Simulation summary

- B1 magnesium selenide: G0W0 with spin-orbit coupling calculated band-gap energy 3.4 eV [expt.: MgSe (zinc blende, F-43m): band gap = 4.05 eV (300 K)]
- tetragonal SrCaO2 (P4/mmm, no. 123): r2SCAN+U, scaled to measurement photoluminescence (PL) emission energy of divalent manganese from r2SCAN with a Hubbard U correction 2.11 eV
- tetragonal La2HgO2 (I4/mmm, no. 139): r²SCAN magnetization M 0.0 μB/atom
- tetragonal Cs2In2SiSe6 (I4/mcm, no. 140): r2SCAN+rVV10 crystallographic density Dx 4.47 g cm⁻³, energy above the lowest-energy combination of other phases 3 meV per atom, crystal binding energy relative to isolated atoms 3.51 eV/atom
- Cr2Ta2S7 (P3), (0001) surface: r²SCAN r2SCAN energy change on adsorption of CH4 without dissociation -0.35 eV
- monoclinic Rb12Zn17GeS24 (C2, no. 5): r²SCAN formation energy -1.1 eV/atom
- rhombohedral NiAl6TiO12(0001) surface (R3c, no. 161): r²SCAN (remark: may be polar) specific surface energy 1.8 J/m2
- monoclinic Mg2ZnBeTe4 (Pm, no. 6): r2SCAN+rVV10 formation energy -0.6 eV/atom
- triclinic Fe2CoB3 (P-1, no. 2): r²SCAN V/N 8 Å³ per atom
- Sr2CdWO6 (P21/c): r²SCAN bulk modulus B 137 GPa
- SrCuMgGaS4 (P31): r²SCAN shear modulus μ 27 GPa, tensile modulus 71 GPa
- hexagonal barium ruthenate (BaRuO3) (P6_3/mmc, no. 194): r²SCAN maximum local magnetic moment 0.65 μB, magnetization 0.00 T, magnetic energy difference ΔE = E_other − EFM (lowest-energy other order) -19 meV per magnetic atom [expt.: BaRuO3 (3C cubic perovskite, Pm-3m): saturation moment per atom = 0.16 μB]
- monoclinic Ag2CdSiTe2Se2 (C2, no. 5): HSE06 calculated band-gap energy 1.3 eV
- orthorhombic LiF2(101) surface (Pnnm, no. 58): HSE06, as a correction to r2SCAN+rVV10 HSE06-calculated ionization energy (IE) 10.47 eV, HSE06 electron affinity of the most stable surface 6.42 eV
- monoclinic La4Ga2AsN5 (C2/c, no. 15): r2SCAN+rVV10 shear modulus μ 40 GPa, tensile modulus 107 GPa
- monoclinic Sr2Zr3O8(100) surface (C2/m, no. 12): the study of adsorption in HSE06+D4 (starting from r2SCAN's structures) fluorine adsorption energy E_ads at the HSE06-D4 level 1.85 eV